Simulation summary

Crystal & Symmetry & Case & Functional & Remark & Result & measured \\
\hline
orthorhombic GdAlO$_3$ & - & - & AM05 & in its own antiferromagnetic order & magnetic moment per atom 0.00 μB per atom & - \\
α-NiS & P6$_3$/mmc, no. 194 & - & HSE06+D3 & D3 may have made this false & V/N 14.0 A^3/atom & volume = 13.71 Å³/atom (300 K, diffraction) \\
magnetite (Fe$_3$O$_4$) & Fd$\bar{3}$m, no. 227 & - & r²SCAN+rVV10 & without LO-TO splitting & ω$_{max}$(Γ) 669 cm-1 & highest zone-centre phonon = 670 cm⁻¹ (cubic spinel (above Verwey transition), single crystal, 150 K, polarized Raman scattering) \\
orthorhombic GdMnO$_3$ & - & - & LDA & - & V/N 10.5 A^3/atom & volume = 11.59 Å³/atom (diffraction) \\
SbTeI & C2/m, no. 12 & - & r²SCANh & - & V/N 37.7 A^3/atom & volume = 34.63 Å³/atom (diffraction) \\
TiB & Pnma, no. 62 & - & optB86b-vdW & - & magnetic moment per atom 0.00 μB per atom & - \\
Ru$_2$VSi & Fm$\bar{3}$m, no. 225 & - & r²SCANh & - & a-axis length 5.890 Å & - \\
CdI2-type MgI$_2$ & - & based on the r²SCAN-rVV10 crystal structure & AFQMC & - & cohesive energy 2.74 eV per atom & cohesive energy = 174.3 kcal/mol, or 2.519 eV per atom (298 K) \\